Simulation summary

| compound | symmetry | case | functional | result | experiment |
|---|---|---|---|---|---|
| Ru2WIn | Fm-3m | - | r2SCAN | ρ 13.36 g/cm³; cohesive energy (E_coh) 5.65 eV atom⁻¹; density of states at the Fermi level 0.794 per eV per atom | - |
| Cl₃Tl | Fdd2 | - | r2SCAN | average volume per atom 30.2 Å^3/atom | - |
| MoO₃ | Ima2 | - | r2SCAN | ion-clamped dielectric constant (r²SCAN) 7.16 | MoO3 (Pnma): electronic permittivity 5.31 |
| F₆KLiSi | P6₃mc | - | r2SCAN0 | net magnetic moment μ 0.00 μB/atom | - |
| HfLuO₆Ta | Cc | - | HSE06 | calculated smallest valence-to-conduction band separation at the same k-point 5.82 eV; ρ 10.00 g/cm³; signed distance to the hull of all other phases (positive above) 24 meV/atom | - |
| O₄PY | Cmcm | - | r2SCAN | average volume per atom 12.1 Å^3/atom | O4PY (I41/amd): volume 11.94 Å³/atom (diffraction) |
| NaAg2SrTe4 | P4mm | no spin | r2SCAN+rVV10 | ρ 6.25 g/cm³; cohesive energy (E_coh) 3.19 eV atom⁻¹; density of states at the Fermi level 0.285 per eV per atom | - |
| FNbO₂ | Amm2 | - | r2SCAN+D4 | E_f -2.99 eV atom⁻¹ | - |
| Gd₂O₃ | Pnma | - | r2SCAN | net magnetic moment μ 0.00 μB/atom | - |
| B₅Ir₄ | C2/m | - | PBE | average volume per atom 10.6 Å^3/atom | - |
| F₆NaP | R3̄ | start: r²SCAN | G0W0 from r2SCAN | minimum direct G0W0 band gap (r2SCAN starting point) 13.73 eV; ΔE_g (direct minus fundamental, G0W0 from r²SCAN) 0.08 eV | - |
| CCl₄F₄Ta | P1 | - | r2SCAN+rVV10 | ρ 3.29 g/cm³; cohesive energy (E_coh) 4.44 eV atom⁻¹ | - |